Compound, Space group, System, Theory, Result, observed
AgCuBi, I4/mmm, -1.2% uniaxial strain along [100], DFT-r2SCAN, N(E) within ~0.2 eV of EF 0.401 states/eV per atom; strain energy per atom 0.777 meV atom⁻¹; σ_uniaxial (tensile > 0) -0.950 GPa, -
γ-Si3N4, Fd-3m, +1.5% biaxial strain in the (111) plane, DFT-HSE06, photon energy at which the absorption coefficient reaches 10 μm⁻¹ 7.116 eV; reflectance at 589 nm 13.32 %; n(589 nm) 2.149; extinction coefficient k at 589 nm 0.000; n(193 nm) 2.546; extinction coefficient k at 193 nm 0.046, unstrained Si3N4 (phase not stated): refractive index = 2.1 (crystalline)
IrF4, Fdd2, at 5 GPa, DFT-r2SCAN, lattice parameter along the a axis 9.073 angstrom; b-axis lattice constant 9.667 angstrom; unit cell dimension c 5.310 angstrom; calculated density 7.651 g/cm3; mean NN distance 1.921 angstrom; shortest center-to-vertex distance in the Ir coordination polyhedron 1.874 angstrom, "IrF4 (Fdd2): a = 9.64 Å (296 K, X-ray powder diffraction, on the paper's own axes)"
Mo2PtS6, C2/m, at 6 GPa, HISS, theoretical bandgap 0.00 eV, -